Q: What does PBE give for hexagonal Pt5La [P6/mmm]?
A: The density of states within about 0.2 eV of the Fermi level is 0.754 states/eV per atom.

Task: estimate the PBEsol result for tetragonal VMnBa2Sb4 [I-4m2] (+3% biaxial strain in the (001) plane) (remark: not the ground state).
Answer: density of states within about 0.2 eV of the Fermi level 0.641 states/eV per atom, spin polarisation near the Fermi level -11.78 %, largest spin moment on one atom 3.227 μB, energy relative to the unstrained cell 9.181 meV/atom and mean in-plane stress, positive in tension 1.746 GPa

Q: What does r2SCAN give for orthorhombic BiSbSeTe2 [Imm2]?
A: The density of states within about 0.2 eV of the Fermi level is 0.610 states/eV per atom.

Task: estimate the PBEsol result for antiperovskite InLu3N.
Answer: density of states within about 0.2 eV of the Fermi level 0.348 states/eV per atom

Task: estimate the PBEsol result for hexagonal ordered W0.5Mo0.5Co3 [P-6m2] (+1.8% shear strain between [1-100] and [0001]).
Answer: density of states within about 0.2 eV of the Fermi level 0.787 states/eV per atom, spin polarisation near the Fermi level -6.37 %, largest spin moment on one atom 0.307 μB, energy relative to the unstrained cell 1.505 meV/atom and shear stress 2.388 GPa

Task: estimate the LDA result for γ-Cu3Sn [Fm-3m].
Answer: density of states within about 0.2 eV of the Fermi level 0.202 states/eV per atom and mean Fermi velocity 12.80 10⁵ m/s

Q: What does MS2 give for hexagonal SnRhLa [P-62m]?
A: The density of states within about 0.2 eV of the Fermi level is 0.672 states/eV per atom.

Q: What does optB88-vdW give for orthorhombic Ni2Pd3PtSi3 [Amm2] (-2% uniaxial strain along [001])?
A: The density of states within about 0.2 eV of the Fermi level is 0.219 states/eV per atom.

Q: What does r2SCAN give for tetragonal cesium superoxide?
A: The density of states within about 0.2 eV of the Fermi level is 2.190 states/eV per atom and the mean Fermi velocity is 0.893 10⁵ m/s.

Q: What does r2SCAN give for rhombohedral Al2Ta5C3 [R-3m] (+2% biaxial strain in the (0001) plane)?
A: The density of states within about 0.2 eV of the Fermi level is 0.237 states/eV per atom, the energy relative to the unstrained cell is 14.64 meV/atom and the mean in-plane stress, positive in tension is 8.070 GPa.

Task: estimate the PBEsol result for hexagonal Zn2AgAuLi2 [P-6m2].
Answer: density of states within about 0.2 eV of the Fermi level 0.326 states/eV per atom

Task: estimate the PBEsol result for hexagonal NiMnP [P-62m] (+3% biaxial strain in the (0001) plane).
Answer: density of states within about 0.2 eV of the Fermi level 0.684 states/eV per atom, spin polarisation near the Fermi level -71.25 % and largest spin moment on one atom 2.214 μB

Task: estimate the LDA result for cubic AlCoMo2 [F-43m] (on the lattice of Cr2CoAl) (remark: doubtful).
Answer: density of states within about 0.2 eV of the Fermi level 0.463 states/eV per atom

Task: estimate the PBEsol result for monoclinic Ni2TiZrSi4 [Pm] (+3% biaxial strain in the (010) plane).
Answer: density of states within about 0.2 eV of the Fermi level 0.350 states/eV per atom

Measurements on CuSO4 (CuSO4 type, Pnma) find an ordered moment of 0.8 μB (for Cu, neutron diffraction).
Q: What does LDA give for cubic copper sulfate [F-43m]?
A: The density of states within about 0.2 eV of the Fermi level is 0.958 states/eV per atom, the spin polarisation near the Fermi level is -94.97 % and the largest spin moment on one atom is 0.542 μB.

Q: What does r2SCAN give for FeMn2CSn [P4/mmm] (at 4 GPa)?
A: The density of states within about 0.2 eV of the Fermi level is 0.696 states/eV per atom, the spin polarisation near the Fermi level is -19.00 % and the largest spin moment on one atom is 3.362 μB.

Q: What does LDA give for orthorhombic Ti2CN [Pmm2]?
A: The density of states within about 0.2 eV of the Fermi level is 0.765 states/eV per atom and the mean Fermi velocity is 2.271 10⁵ m/s.

Q: What does PBE give for Li2Al4PtNi [R-3m]?
A: The density of states within about 0.2 eV of the Fermi level is 0.249 states/eV per atom.

Measurements on ZrN (Fm-3m) find a shear modulus of 159 GPa (NaCl type), a Young's modulus of 510 GPa (fcc), a C11 of 471 GPa (295 K, neutron scattering) and a C12 of 88 GPa (295 K, neutron scattering).
Task: estimate the r2SCAN result for rocksalt zirconium nitride [Fm-3m].
Answer: density of states within about 0.2 eV of the Fermi level 0.324 states/eV per atom, mean Fermi velocity 10.46 10⁵ m/s, shear modulus (Hill average) 159.9 GPa, Young's modulus (Hill average) 399.1 GPa, elastic constant C11 559.5 GPa and elastic constant C12 116.2 GPa

Task: estimate the PBEsol result for fluorite-type LuH2 [Fm-3m] (-3% biaxial strain in the (001) plane).
Answer: density of states within about 0.2 eV of the Fermi level 0.190 states/eV per atom, mean Fermi velocity 7.235 10⁵ m/s, energy relative to the unstrained cell 9.426 meV/atom and mean in-plane stress, positive in tension -4.921 GPa

Task: estimate the revPBE result for half-Heusler IrMnSb [F-43m] (+2.4% uniaxial strain along [001], other dimensions held).
Answer: density of states within about 0.2 eV of the Fermi level 0.522 states/eV per atom, mean Fermi velocity 4.251 10⁵ m/s, spin polarisation near the Fermi level 34.42 % and largest spin moment on one atom 3.365 μB

Q: What does WC give for B1 hafnium nitride (+2.4% biaxial strain in the (001) plane)?
A: The density of states within about 0.2 eV of the Fermi level is 0.307 states/eV per atom and the mean Fermi velocity is 10.65 10⁵ m/s.

Task: estimate the r2SCAN result for orthorhombic ZnCuPI [Pmm2] (at 1 GPa).
Answer: density of states within about 0.2 eV of the Fermi level 0.345 states/eV per atom and mean Fermi velocity 4.629 10⁵ m/s

Q: What does PW91 give for Zr2N [P42/mnm] (-4.5% biaxial strain in the (001) plane)?
A: The density of states within about 0.2 eV of the Fermi level is 0.583 states/eV per atom.